Crystal & Space group & experiment & Theory & Remark & ΔE$_f$ [eV atom⁻¹] \\
\hline
CrVO4-type indium vanadate & - & - & HSE06 & doubtful: it includes the strain energy of another functional's geometry & -2.16 \\
alpha-VIr & Cmmm & - & BEEF-vdW & doubtful: it includes the strain energy of another functional's geometry & -0.51 \\
tetragonal SrHfO3 & I4/mcm & SrHfO3 (Pnma): formation enthalpy -1784 kJ/mol (298 K, Kubaschewski's thermochemical tables) & LDA & doubtful: it includes the strain energy of another functional's geometry & -3.80 \\
MgSF & C2/m & - & PBEsol+D3 & - & -2.14 \\
Al$_3$Ir$_2$RhZr$_3$ & No. 189 & - & PET-MAD-S 1.6 (machine-learned potential) & - & -0.99 \\
Al$_2$Ba$_2$MgO$_6$ & No. 166 & - & PBEsol & - & -2.67 \\
InS$_4$Tl$_7$ & No. 156 & - & LDA & doubtful: it includes the strain energy of another functional's geometry & -0.28 \\
Cl$_4$K$_2$O$_2$Os & No. 139 & - & MACE-MPA-0+D3(BJ) (machine-learned potential) & - & -1.49 \\
Hf$_2$O$_8$TaY & No. 119 & - & MACE-MPA-0 (machine-learned potential) & - & -3.18 \\
Nb2AuB2 & Cmmm & - & LDA & doubtful: it includes the strain energy of another functional's geometry & -0.59 \\
Cd4Zn2Se5Te & Cm & - & r2SCAN-L & doubtful: it includes the strain energy of another functional's geometry & -0.69 \\
MnTa$_2$Ti$_3$ & No. 166 & - & r2SCAN+rVV10 & - & -0.01 \\
AlNaSe$_2$SnTe$_2$ & No. 5 & - & SCAN & - & -0.66 \\
double perovskite strontium aluminum tantalate & No. 225 & - & PBEsol & - & -3.20 \\
Cs2Rb3LiF6 & C2 & - & BLYP & doubtful: it includes the strain energy of another functional's geometry & -2.70 \\
tetragonal HfNbO4 & I4_1md, #109 & - & OFR2 & doubtful: it includes the strain energy of another functional's geometry & -3.08 \\